Simulation summary

Crystal & Space group & Case & Functional & Result & lab value \\
\hline
ScPSe2Te2 & P-6m2 & - & PBE+D3(BJ) & unit-cell parameter a 3.690 Å; c lattice constant 12.06 Å; theoretical density 5.709 g cm⁻³; mean NN distance 2.738 Å & - \\
B2 CoGa & - & - & DFT (PBE) & unit-cell parameter a 2.891 Å; theoretical density 8.845 g cm⁻³; mean NN distance 2.503 Å & a = 2.87 Å (CsCl (B2) type) \\
CuAlCl2Br2 & Cm & - & PBE+D3(BJ) & unit-cell parameter a 12.05 Å; length of lattice vector b 3.576 Å; c lattice constant 6.552 Å; theoretical density 3.825 g cm⁻³; mean NN distance 2.395 Å; conventional-cell β 98.89 deg & - \\
VTaO₄ & Cmmm, No. 65 & ε_[001] = +1.2%, uniaxial & DFT (PBE) & unit-cell parameter a 6.592 Å; length of lattice vector b 6.713 Å; c lattice constant 3.072 Å; theoretical density 7.227 g cm⁻³; mean NN distance 2.004 Å; shortest V–neighbor distance in the first coordination shell 2.015 Å & - \\
alpha-quartz SiO₂ & P3₂21, No. 154 & (0001) biaxial strain, ε = +1% & DFT (PBE) & unit-cell parameter a 5.080 Å; c lattice constant 5.506 Å; theoretical density 2.433 g cm⁻³; mean NN distance 1.626 Å; shortest Si–neighbor distance in the first coordination shell 1.626 Å; distance from Si to its farthest first-shell neighbor 1.628 Å & unstrained SiO2 (α-quartz, P3121): a = 4.91, c = 5.371 Å (natural mineral, XRD Rietveld), density 2.648 g/cm³ \\
La₂IrIn₈ & P4/mmm, No. 123 & - & r2SCAN meta-GGA & unit-cell parameter a 4.732 Å; c lattice constant 12.43 Å; theoretical density 8.287 g cm⁻³; mean NN distance 3.080 Å; shortest La–neighbor distance in the first coordination shell 3.313 Å; distance from La to its farthest first-shell neighbor 3.785 Å & a = 4.703, c = 12.36 Å (powder X-ray diffraction of In-flux-grown crystals) \\
ZrSnTe₄ & - & 2D sheet & DFT (PBE) & unit-cell parameter a 3.978 Å; length of lattice vector b 7.264 Å; mean NN distance 2.923 Å; thickness t measured between outermost atomic centres 3.574 Å; shortest Zr–neighbor distance in the first coordination shell 2.909 Å; distance from Zr to its farthest first-shell neighbor 2.921 Å & - \\
LuInGa2O6 & P-3m1 & -2% biaxial strain in the (0001) plane & DFT (PBEsol) & unit-cell parameter a 3.305 Å; c lattice constant 12.07 Å; theoretical density 7.638 g cm⁻³; mean NN distance 1.983 Å; shortest Lu–neighbor distance in the first coordination shell 2.178 Å; distance from Lu to its farthest first-shell neighbor 2.178 Å & - \\
TaW3 & Ama2 & +2.25% uniaxial strain along [001] & DFT (PBE) & unit-cell parameter a 5.114 Å; length of lattice vector b 7.161 Å; c lattice constant 7.423 Å; theoretical density 17.89 g cm⁻³; mean NN distance 2.630 Å; shortest W–neighbor distance in the first coordination shell 2.557 Å & - \\
InAl₂P₃ & P3m1, No. 156 & ε_[1-100] = +2%, uniaxial & DFT (PBE) & unit-cell parameter a 4.049 Å; c lattice constant 9.772 Å; theoretical density 3.174 g cm⁻³; mean NN distance 2.409 Å; shortest Al–neighbor distance in the first coordination shell 2.367 Å; distance from Al to its farthest first-shell neighbor 2.449 Å & - \\
M-YTaO₄ & C2/c, No. 15 & - & DFT (PBE) & unit-cell parameter a 7.036 Å; length of lattice vector b 11.08 Å; c lattice constant 5.094 Å; theoretical density 7.367 g cm⁻³; mean NN distance 1.971 Å; conventional-cell β 130.7 deg & b = 10.931 Å (powder X-ray diffraction, on the paper's own axes); YTaO4 (phase not stated): density 7.5 g/cm³ (Nb-activated phosphor) \\
ordered Hg₀.₅Zn₀.₅Se & P3m1, No. 156 & (0001) biaxial strain, ε = +0.5% & r2SCAN meta-GGA & unit-cell parameter a 4.190 Å; c lattice constant 27.60 Å; theoretical density 6.711 g cm⁻³; mean NN distance 2.525 Å; shortest Zn–neighbor distance in the first coordination shell 2.436 Å; distance from Zn to its farthest first-shell neighbor 2.530 Å & - \\
Ba2CaTi3O9 & P4/mmm & +1.5% biaxial strain in the (001) plane & DFT (PBE) & unit-cell parameter a 4.041 Å; c lattice constant 11.82 Å; theoretical density 5.183 g cm⁻³; mean NN distance 2.149 Å; shortest Ba–neighbor distance in the first coordination shell 2.854 Å; distance from Ba to its farthest first-shell neighbor 2.882 Å & - \\
ordered Ga₁.₅Al₀.₅O₃ & Cm, No. 8 & (001) biaxial strain, ε = -1% & DFT (PBEsol) & unit-cell parameter a 12.03 Å; length of lattice vector b 2.976 Å; c lattice constant 5.809 Å; theoretical density 5.463 g cm⁻³; mean NN distance 1.851 Å; shortest Ga–neighbor distance in the first coordination shell 1.830 Å & - \\
NbN & P6₃mc, No. 186 & - & r2SCAN meta-GGA & unit-cell parameter a 3.175 Å; c lattice constant 6.011 Å; theoretical density 6.766 g cm⁻³; mean NN distance 1.973 Å & NbN (B1 (NaCl), Fm-3m): density 8.43 g/cm³ \\
In₄PAs₂Sb & Pm, No. 6 & - & DFT (PBEsol) & unit-cell parameter a 7.529 Å; length of lattice vector b 4.343 Å; c lattice constant 7.539 Å; theoretical density 5.443 g cm⁻³; mean NN distance 2.621 Å; conventional-cell β 109.5 deg & - \\
h-BN & - & ε_[1-100] = -1.5%, uniaxial & rev-vdW-DF2 & unit-cell parameter a 2.486 Å; c lattice constant 6.580 Å; theoretical density 2.320 g cm⁻³; mean NN distance 1.434 Å; shortest B–neighbor distance in the first coordination shell 1.434 Å; distance from B to its farthest first-shell neighbor 1.446 Å & unstrained BN (P63/mmc): a = 2.504, c = 6.66 Å; unstrained BN (hexagonal, P63/mmc): density 2.28 g/cm³ (theoretical (X-ray) density) \\
NbP & P-6m2, No. 187 & - & r2SCAN meta-GGA & unit-cell parameter a 3.332 Å; c lattice constant 3.323 Å; theoretical density 6.437 g cm⁻³; mean NN distance 2.542 Å; shortest Nb–neighbor distance in the first coordination shell 2.542 Å; distance from Nb to its farthest first-shell neighbor 2.542 Å & NbP (β, I41md): density 6.48 g/cm³ \\
Pb₂BiTaO₆ & Amm2, No. 38 & - & DFT (PBE) & unit-cell parameter a 8.110 Å; length of lattice vector b 6.394 Å; c lattice constant 6.906 Å; theoretical density 8.350 g cm⁻³; mean NN distance 2.079 Å; shortest Ta–neighbor distance in the first coordination shell 1.846 Å & - \\
Cs₂Nb₂I₃Br₃ & Amm2, No. 38 & (001) biaxial strain, ε = +1% & DFT-LDA & unit-cell parameter a 5.808 Å; length of lattice vector b 8.067 Å; c lattice constant 13.95 Å; theoretical density 5.449 g cm⁻³; mean NN distance 2.874 Å; shortest Br–neighbor distance in the first coordination shell 2.669 Å & - \\
YSc₂InN₄ & I-4m2, No. 119 & (001) biaxial strain, ε = +0.75% & r2SCAN meta-GGA & unit-cell parameter a 4.690 Å; c lattice constant 9.230 Å; theoretical density 5.719 g cm⁻³; mean NN distance 2.250 Å; shortest Y–neighbor distance in the first coordination shell 2.347 Å; distance from Y to its farthest first-shell neighbor 2.390 Å & - \\
Zn₃Se₂S & Imm2, No. 44 & - & DFT (PBE) & unit-cell parameter a 3.987 Å; length of lattice vector b 11.97 Å; c lattice constant 5.635 Å; theoretical density 4.769 g cm⁻³; mean NN distance 2.402 Å & - \\
Ti2Cr2AlN3 & P63mc & -4.5% biaxial strain in the (0001) plane & DFT (PBE) & unit-cell parameter a 2.851 Å; c lattice constant 23.20 Å; theoretical density 5.467 g cm⁻³; mean NN distance 2.098 Å; shortest Al–neighbor distance in the first coordination shell 2.716 Å; distance from Al to its farthest first-shell neighbor 2.851 Å & - \\
Al₄AsPSb₂ & Pm, No. 6 & P = 1.5 GPa & DFT (PBE) & unit-cell parameter a 5.841 Å; length of lattice vector b 4.153 Å; c lattice constant 8.336 Å; theoretical density 3.755 g cm⁻³; mean NN distance 2.471 Å; shortest As–neighbor distance in the first coordination shell 2.460 Å & - \\
Ba₂ScGaO₄F₂ & I4/mmm, No. 139 & (110) biaxial strain, ε = -1% & DFT-LDA & unit-cell parameter a 5.631 Å; c lattice constant 8.136 Å; theoretical density 6.327 g cm⁻³; mean NN distance 2.139 Å; strain component in the direction normal to (110) 0.793 % & - \\
KMgNiO₆I & P312, No. 149 & (0001) biaxial strain, ε = +3.6% & r2SCAN meta-GGA & unit-cell parameter a 5.370 Å; c lattice constant 6.415 Å; theoretical density 3.575 g cm⁻³; mean NN distance 2.053 Å; shortest O–neighbor distance in the first coordination shell 1.911 Å; distance from O to its farthest first-shell neighbor 2.132 Å & - \\
CuPt-ordered Ga2PAs & R3m & -1.5% uniaxial strain along [0001] & DFT (PBE) & unit-cell parameter a 3.988 Å; c lattice constant 19.20 Å; theoretical density 4.622 g cm⁻³; mean NN distance 2.400 Å; shortest P–neighbor distance in the first coordination shell 2.366 Å; distance from P to its farthest first-shell neighbor 2.416 Å & - \\
MoReS₄ & - & 2D sheet & DFT (PBEsol) & unit-cell parameter a 5.370 Å; length of lattice vector b 6.303 Å; mean NN distance 2.369 Å; thickness t measured between outermost atomic centres 3.276 Å & - \\
Ti2WMoSi4 & Pmm2 & -3% biaxial strain in the (001) plane & DFT (PBEsol) & unit-cell parameter a 2.958 Å; length of lattice vector b 7.766 Å; c lattice constant 4.902 Å; theoretical density 7.195 g cm⁻³; mean NN distance 2.556 Å; shortest W–neighbor distance in the first coordination shell 2.560 Å & - \\
CaNi₂Si & P6₃/mmc, No. 194 & - & DFT (PBEsol) & unit-cell parameter a 3.949 Å; c lattice constant 9.750 Å; theoretical density 4.681 g cm⁻³; mean NN distance 2.443 Å & a = 4.004, c = 9.886 Å \\
In₃GaSe₃S & P3m1, No. 156 & (0001) biaxial strain, ε = +1% & PBE+D3(BJ) & unit-cell parameter a 3.959 Å; c lattice constant 16.32 Å; theoretical density 5.121 g cm⁻³; mean NN distance 2.591 Å; shortest S–neighbor distance in the first coordination shell 2.552 Å; distance from S to its farthest first-shell neighbor 2.552 Å & - \\
InGa3Se4 & P3m1 & -1.2% uniaxial strain along [11-20] & PBE+D3(BJ) & unit-cell parameter a 3.829 Å; c lattice constant 16.12 Å; theoretical density 5.231 g cm⁻³; mean NN distance 2.508 Å; shortest Ga–neighbor distance in the first coordination shell 2.446 Å; distance from Ga to its farthest first-shell neighbor 2.618 Å & - \\